Computed values

| formula | symmetry | functional | calculated VBM–CBM gap [eV] | expt. |
|---|---|---|---|---|
| InGaZnO4 (indium gallium zinc oxide) | R3m | PBE+D3(BJ) | 1.27 | InGaZnO4 (R-3m): band gap = 3.27 eV (powder, optical gap) |